Simulation summary

NbMo5PtCu [Pmm2] | HSE06 hybrid DFT | theoretical band gap: 0.00 eV
orthorhombic InAlN2 [Pmn21] | HSE06 hybrid DFT | theoretical band gap: 2.22 eV [measured: Al0.5In0.5N (alloy, wurtzite, P63mc): optical gap = 2.56 eV (film, sputtered on sapphire, degenerate n-type 10^20-10^21 cm-3, Burstein-Moss shifted)]
Al3BP4 [P-4m2], on the lattice of Ga3BP4 | HSE06 hybrid DFT | theoretical band gap: 1.69 eV
triclinic CdHg5S2Se4 [P1], +0.5% biaxial strain in the (001) plane | CAM-B3LYP | theoretical band gap: 2.46 eV
2H-WSe2, +0.5% uniaxial strain along [11-20] | HSEsol | theoretical band gap: 1.43 eV [measured: unstrained WSe2 (layered bulk crystal, P63/mmc): band gap = 1.32 eV (scanning tunnelling spectroscopy)]
tetragonal CoZn3Te4 [P-42m] | r2SCAN meta-GGA | theoretical band gap: 1.12 eV
triclinic AgGaP2Se2S4 [P1] | rVV10 | theoretical band gap: 0.45 eV
rock salt AlN, -0.5% biaxial strain in the (111) plane | r2SCANh | theoretical band gap: 6.32 eV [measured: unstrained AlN (phase not stated): band gap = 6.2 eV (298 K, second group's measurement, ±0.1 eV, optical absorption)]